First-principles data

1. orthorhombic intermetallic Mn$_{2}$Fe$_{3}$Ni$_{7}$ in Fmmm, Ni-site Ag (next to 4 Fe, 4 Mn and 4 Ni), 4.76% Ag: r2SCAN near-Fermi-level density of states (DOS, window half-width ≈ 0.4 eV) 0.609 states/eV per atom, near-E$_{F}$ spin polarization -54.56 %, total spin moment m$_{s}$ of the cell 64.64 μ_B, largest single-site spin moment (m$_{max}$) 3.604 μ_B
2. monoclinic hafnium zirconium titanium nitride (Hf$_{5}$ZrTiN$_{7}$) in Cm, neutral N vacancy (site 5 of 7), 42-atom cell: r2SCAN near-Fermi-level density of states (DOS, window half-width ≈ 0.4 eV) 0.329 states/eV per atom
3. tetragonal intermetallic Ag$_{2}$LiZn in P4/mmm: PBE+D3(BJ) (remark: doubtful) near-Fermi-level density of states (DOS, window half-width ≈ 0.4 eV) 0.316 states/eV per atom
4. hexagonal Nb$_{4}$C$_{3}$N in P$\bar{6}$m2, Nb-site W (next to 6 C), 25% W: SCAN near-Fermi-level density of states (DOS, window half-width ≈ 0.4 eV) 0.511 states/eV per atom
5. NaLiBaCa5N2 in Amm2: PBE near-Fermi-level density of states (DOS, window half-width ≈ 0.4 eV) 0.600 states/eV per atom
6. monoclinic hafnium titanium silicide (HfTi$_{7}$Si$_{8}$) in Pm, neutral Si vacancy (site 8 of 8), 32-atom cell: r2SCAN near-Fermi-level density of states (DOS, window half-width ≈ 0.4 eV) 0.492 states/eV per atom
7. 1T-titanium(IV) selenide: r2SCAN+rVV10 near-Fermi-level density of states (DOS, window half-width ≈ 0.4 eV) 0.236 states/eV per atom
8. tetragonal Cu$_{2}$FeGeS$_{4}$ in I$\bar{4}$2m: PBEsol near-Fermi-level density of states (DOS, window half-width ≈ 0.4 eV) 0.354 states/eV per atom, near-E$_{F}$ spin polarization -46.94 %, largest single-site spin moment (m$_{max}$) 2.900 μ_B [expt.: ordered moment 3.5 μB (for Fe, give or take 0.3, at 4.2 K, by neutron diffraction, on a powder)]